Simulation summary

## ZnAl₂Se₄ in Ama2
GGA-PBE results
lattice constant a: 7.953 Å
lattice constant b: 7.949 Å
lattice constant c: 11.02 Å

## rutile TiO₂, (100) surface, 6.9 Å film
GGA-PBE results
ionization potential: 7.8 eV
experimental value: TiO2 (P42/mnm): ionisation energy 8.2 eV ((110) face)

## KBiS₂ in R3̄m, (112̄0) surface, 8.2 Å film
GGA-PBEsol results
electron affinity: 2.5 eV

## Cu₂SiO₄ in I4₁/amd
SevenNet-0 (machine-learned potential) results
volume: 11 Å³ per atom

## Hf₂ZrS₆ in R3̄
CHGNet 0.3.0+D3(BJ) (machine-learned potential) results
volume: 22 Å³ per atom

## MgZn₇O₈ in P3m1, V(Zn) (q = 0) defect (site 6 of 7), 48-atom cell
GGA-PBE results
remark: doubtful: the moment doesn't fit the electron count, so bands are partly filled on this k-mesh
theoretical widest gap near the Fermi level: 0.803 eV
theoretical gap between filled and empty levels: 0.000 eV

## Si₉C in R3m
PET-MAD-S 1.6 (machine-learned potential) results
bulk modulus: 99 GPa

## WCu in P4/nmm
GGA-PBEsol results
lattice constant a: 3.178 Å
lattice constant c: 5.499 Å
density: 14.80 g/cm³
mean distance to the nearest neighbour: 2.570 Å
shortest distance between two atoms: 2.517 Å

## CuZr₂Sb₃ in P4̄m2, Si(Sb) defect (5-fold site), 16.7% Si
LDA results
density of states within about 0.4 eV of the Fermi level: 0.555 states/eV per atom

## Ge₂TeSe in R3m, (112̄0) surface, 10.1 Å film
GGA-PBE results
theoretical band gap: 0.6 eV

## HfVS4 in P2/m, sheet, 2 layers
LDA results
work function: 6.0 eV

## Al₃AsSb₂ in P3m1, Sn(Sb) defect (site 3 of 4), 1 in 12
PET-OMat-S+D3(BJ) (machine-learned potential) results
substitution energy: 0.9 eV

## alpha-Al₂O₃ in R3̄c, (0001) surface, 8.8 Å film
PBEsol+D3(BJ) results
remark: doubtful: it includes the strain energy of another functional's geometry
surface energy: 2.4 J/m²
experimental value: Al2O3 (R-3c): mean surface energy 1 J/m² (from equilibrium with liquid nickel, sessile drop)

## TaReS₄ in Pm
PBE+D3(BJ) results
theoretical band gap: 0.6 eV

## Al2PAs in R3m, Ge substituting for As, under -1.2% of biaxial strain in the (0001) plane ({111} on the underlying cubic axes), 25% Ge
GGA-PBEsol results
theoretical widest gap near the Fermi level: 0.520 eV
theoretical gap between filled and empty levels: 0.000 eV

## CoB in Cmcm, (010) surface, 7.1 Å film
GGA-PBEsol results
surface energy: 2.9 J/m²